{"formula": "Li4CrFe3O8", "sg": "P2/m", "case": "-2.4% biaxial strain in the (001) plane, other dimensions held", "xc": "DFT (PBEsol)", "remark": "doubtful", "E_strained − E_unstrained [meV per atom]": 13.78, "half-trace of the in-plane stress tensor (compression negative) [GPa]": -11.07}
{"formula": "TiAg6Al6", "sg": "Immm", "xc": "DFT (r2SCAN)", "density of states within about 0.4 eV of the Fermi energy [states/eV per atom]": 0.336}
{"formula": "Ca4Ni4Al", "sg": "No. 12", "xc": "r2SCAN+rVV10", "remark": "doubtful", "density of states within about 0.2 eV of the Fermi energy [states/eV per atom]": 0.483}
{"formula": "Sr2Ca2AsBiO", "sg": "No. 107", "case": "+3% biaxial strain in the (110) plane, other dimensions held", "xc": "PET-OMat-S+D3(BJ) (machine-learned potential)", "E_strained − E_unstrained [meV per atom]": 16.22, "half-trace of the in-plane stress tensor (compression negative) [GPa]": 3.063}
{"formula": "MnCoAl4O8", "sg": "No. 216", "xc": "r2SCAN+rVV10", "remark": "not the ground state", "max. atomic spin moment ms [μ_B]": 4.138}
{"formula": "Rh2O3(II)-type iron(III) oxide", "xc": "DFT (r2SCAN)", "magnetization M [μ_B/atom]": 2.00, "experimental value": "Fe2O3 (γ, spinel, Fd-3m): saturation moment per atom = 0.46 μB"}
{"formula": "Co2PtNi3", "sg": "P3m1", "case": "-1.2% biaxial strain in the (0001) plane", "xc": "PBEsol+SOC", "density of states within about 0.2 eV of the Fermi energy [states/eV per atom]": 1.226, "max. atomic spin moment ms [μ_B]": 1.744, "largest magnitude of the atomic orbital moment μL [μ_B]": 0.081}
{"formula": "SiP", "sg": "Pnnm", "case": "at 8 GPa", "xc": "DFT (r2SCAN)", "atomic volume [Å³/atom]": 16.2, "experimental value": "SiP (Cmc21) at ambient pressure: volume = 20.64 Å³/atom (293 K, diffraction)"}
{"formula": "Ba2Ag2ZnO2Te2", "sg": "No. 139", "xc": "hybrid DFT (HSE06)", "calculated direct band gap [eV]": 0.849}
{"formula": "NbFe4Rh", "sg": "No. 216", "case": "spins tetrahedral", "xc": "DFT (PBEsol)", "⟨dNN⟩ [Å]": 2.470}
{"formula": "Sn2Cd2SeTe3", "sg": "Cmmm", "case": "on the lattice of Sn2Ge2SeTe3", "xc": "hybrid DFT (HSE06)", "calculated band gap [eV]": 0.00}
{"formula": "BeAl2P2", "sg": "No. 194", "xc": "MGGAC", "density of states within about 0.2 eV of the Fermi energy [states/eV per atom]": 0.048}
{"formula": "CsMnRuO6", "sg": "No. 162", "xc": "DFT (r2SCAN)", "remark": "doubtful", "magnetization M [μ_B/atom]": 0.23}
{"formula": "Ba3WO6", "sg": "Fm-3m", "case": "at 15 GPa", "xc": "MACE-MPA-0 (machine-learned potential)", "atomic volume [Å³/atom]": 16.1}
{"formula": "Nb5MnAu4", "sg": "No. 123", "xc": "HISS", "calculated band gap [eV]": 0.00}
{"formula": "Ru4AgPt3Al8", "sg": "No. 139", "xc": "DFT (r2SCAN)", "atomic volume [Å³/atom]": 13.8}
{"formula": "Sr2Pt4Si3", "sg": "No. 119", "xc": "DFT (PBEsol)", "remark": "doubtful: the k-mesh, or the interpolation on it, may be too coarse", "reflectivity R(λ = 589 nm) [%]": 52.11, "refractive index at 589 nm": 2.758, "imaginary refractive index (589 nm)": 2.986}
{"formula": "SiCl3", "sg": "R-3", "xc": "HSE12", "calculated direct band gap [eV]": 6.981}
{"formula": "C16H24B2P2", "sg": "No. 2", "case": "at 1 GPa", "xc": "r2SCAN+D3(BJ)", "a-axis lattice constant [Å]": 6.528, "b [Å]": 7.410, "unit-cell parameter c [Å]": 8.675, "mass per unit volume [g/cc]": 1.308, "⟨dNN⟩ [Å]": 1.154, "minimum first-shell coordination distance d_min of P [Å]": 1.798, "experimental value": "C16H24B2P2 (P-1): a = 6.761, b = 7.616, c = 9.075 Å (single crystal, 99 K, single-crystal X-ray diffraction, on the paper's own axes)"}
{"formula": "CsGeTaS5", "sg": "No. 2", "xc": "DFT (r2SCAN)", "remark": "doubtful", "conduction-band effective mass [m₀]": 0.53}
{"formula": "LaCoH5", "sg": "No. 71", "case": "at 4 GPa", "xc": "PBEsol+DMFT", "calculated band gap [eV]": 0.00}
{"formula": "MgIr2Sn2", "sg": "No. 164", "xc": "OFR2", "atomic volume [Å³/atom]": 18.6}
{"formula": "Ti5Co6Ni", "sg": "Immm", "case": "at 3 GPa", "xc": "DFT-LDA", "density of states within about 0.4 eV of the Fermi energy [states/eV per atom]": 0.808}
{"formula": "In7GaSe4S4", "sg": "No. 156", "xc": "r2SCAN+D3(BJ)", "a-axis lattice constant [Å]": 3.907, "unit-cell parameter c [Å]": 33.12, "mass per unit volume [g/cc]": 4.998, "⟨dNN⟩ [Å]": 2.562, "minimum first-shell coordination distance d_min of Ga [Å]": 2.437, "distance from Ga to its farthest first-shell neighbor [Å]": 2.616}
{"formula": "FeRhPt4", "sg": "No. 38", "case": "on the lattice of FeRhNi4", "xc": "mBEEF", "density of states within about 0.2 eV of the Fermi energy [states/eV per atom]": 0.887, "degree of spin polarisation around EF [%]": 27.19, "max. atomic spin moment ms [μ_B]": 3.017}
{"formula": "UNiP2", "sg": "No. 129", "case": "+1.5% biaxial strain in the (001) plane", "xc": "DFT (PBEsol)", "lattice strain perpendicular to the (001) planes [%]": -1.843}
{"formula": "MgSnF6 (magnesium hexafluorostannate)", "sg": "No. 225", "xc": "TASK", "remark": "doubtful", "mh* (harmonic average over directions) [m₀]": 2.896}
{"formula": "IF5", "sg": "Cmc21", "case": "at 3 GPa", "xc": "GW (G0W0@r2SCAN)", "calculated direct band gap [eV]": 8.214}
{"formula": "C2N2Se", "sg": "Cmce", "case": "at 6 GPa", "xc": "rVV10", "atomic volume [Å³/atom]": 15.9, "experimental value": "C2N2Se (Pbca) at ambient pressure: volume = 20.38 Å³/atom (diffraction)"}
{"formula": "Zr6Al2BC", "sg": "No. 166", "xc": "PET-OMat-S (machine-learned potential)", "ΔHf [eV/atom]": -0.47}
{"formula": "Ga5Al3N7As", "sg": "No. 156", "xc": "r2SCAN+rVV10", "atomic volume [Å³/atom]": 12.5}
{"formula": "GeF4 (germanium tetrafluoride)", "sg": "No. 15", "case": "+1% biaxial strain in the (010) plane", "xc": "HSE06+D3", "conduction-band effective mass [m₀]": 0.73}